TiW [Cmmm, no. 65], uniaxial [010] strain of -3% / PBEsol / density of states within about 0.2 eV of the Fermi level: 1.387 states/eV per atom / mean Fermi velocity: 4.068 10⁵ m/s / energy relative to the unstrained cell: 10.88 meV/atom / uniaxial stress, positive in tension: -7.363 GPa
ZrTa₂C₃ [P3̄m1, no. 164], biaxial ε∥ = +2.4%, (0001) plane / PET-OMat-S (machine-learned potential) / volume: 12.1 Å³ per atom
CdCu₃S₄ [P3m1, no. 156] / PET-MAD-S 1.6 (machine-learned potential) / lowest optical phonon at the zone centre (negative if imaginary): 35.73 cm⁻¹
cubic perovskite SnTiO₃ / HSEsol / theoretical smallest direct gap: 2.012 eV
CaSnO₃ [R3m, no. 160], at 4 GPa / r2SCAN / theoretical band gap: 3.01 eV; vs experiment: CaSnO3 (perovskite, Pnma) at ambient pressure: optical gap = 4.44 eV
LuInO₃ [C2/m, no. 12] / mBJ / theoretical smallest direct gap: 4.647 eV
CsYF₄ [R3̄m, no. 166] / PBEsol (remark: doubtful) / hole mass (harmonic mean over directions): 4.118 m_e
2H-SiC [P6₃mc, no. 186], wurtzite starting geometry / PBE+D3(BJ) (remark: doubtful: it includes the strain energy of another functional's geometry) / energy relative to the Pmma structure: -789.0 meV/atom
PbO, 2D sheet, +1% in-plane biaxial strain / GLLB-SC / hole mass (harmonic mean over directions): 1.824 m_e
TaNb₅AsP₅ [Cm, no. 8] / PET-MAD-S 1.6 (machine-learned potential) / bulk modulus: 166 GPa
Ba2SnZrO6 [P4/mmm] / PBE (remark: without LO-TO splitting) / highest zone-center phonon: 686 cm⁻¹
SiGe [Pmma], +3.6% uniaxial strain along [001], other dimensions held / Tersoff (force field) / energy relative to the unstrained cell: 11.56 meV/atom / uniaxial stress, positive in tension: 4.743 GPa
MoCoAl₁₀ [R3̄, no. 148] / MACE-MPA-0 (machine-learned potential) / elastic constant C44: 48.98 GPa
KI [Fm3̄m, no. 225] / PBEsol / Poisson's ratio (Hill average): 0.285 / longitudinal speed of sound in a polycrystal: 2.527 km/s / transverse speed of sound in a polycrystal: 1.386 km/s / elastic Debye temperature: 131.3 K; vs experiment: Poisson's ratio = 0.29 (isotropic average of measured elastic constants), longitudinal speed of sound = 2.498 km/s (rock salt, single crystal, 300 K, Hill average of single-crystal constants, ultrasonic pulse), transverse speed of sound = 1.387 km/s (rock salt, single crystal, 298 K, Hill average of single-crystal constants, ultrasonic pulse), Debye temperature = 131 K (calorimetric, limit T to 0 K)
CoGe₂ [P3̄m1, no. 164] / WC / density of states within about 0.2 eV of the Fermi level: 0.709 states/eV per atom / largest spin moment on one atom: 0.000 μB
ZrMoCS [P-6m2], -0.5% biaxial strain in the (0001) plane / AM05 / density of states within about 0.4 eV of the Fermi level: 0.525 states/eV per atom
HfWMo2N4 [P2/m] / PBE / volume: 10.5 Å³ per atom
KNi₂F₇ [Cmmm, no. 65] / PBE+U / volume: 12.4 Å³ per atom
CrVO₄ [Pmn2₁, no. 31] / r2SCAN / theoretical band gap: 0.00 eV; vs experiment: CrVO4 (phase II): band gap = 2.6 eV
GaInN₂ [P3m1, no. 156] / GFN1-xTB (tight binding) / volume: 15.0 Å³ per atom
WMoS₂Se₂ [P6̄m2, no. 187], biaxial ε∥ = +1.2%, (0001) plane / rev-vdW-DF2 / lowest optical phonon at the zone centre (negative if imaginary): 25.59 cm⁻¹
ZrTa₃C₄ [C2/m, no. 12], biaxial ε∥ = +1%, (001) plane / PBE / theoretical band gap: 0.00 eV
cubic perovskite SrNbO₃ / PBE+U / theoretical band gap: 0.00 eV
YAlO₃ [I4/mcm, no. 140] / PBEsol (remark: doubtful) / hole mass (harmonic mean over directions): 0.972 m_e
TaVS₅ [Pm, no. 6], at 3 GPa / LDA / theoretical band gap: 0.00 eV
paraelectric LiNbO3 [R-3c] / PBE+D2 / hole mass (harmonic mean over directions): 1.838 m_e
SnSiO₄ [I4₁md, no. 109] / PBEsol / formation energy: -2.17 eV per atom
BaPbTiSnO₆ [P4₂/mmc, no. 131] / RPBE (remark: doubtful) / electron effective mass: 0.54 electron masses
cubic perovskite PbZrO₃ / LAK / electron effective mass: 0.30 electron masses
Ca2Fe7AsP3 [Pmn21] / PBE / lattice constant a: 3.758 Å / lattice constant b: 9.452 Å / lattice constant c: 10.55 Å
LuAl₃C₃ [P6₃/mmc, no. 194] / r2SCAN+rVV10 / theoretical smallest direct gap: 1.620 eV
w-BN, uniaxial [0001] strain of +1.5% / PBE+D3(BJ) / volume: 6.0 Å³ per atom; vs experiment: unstrained BN (F-43m): volume = 5.91 Å³/atom (diffraction)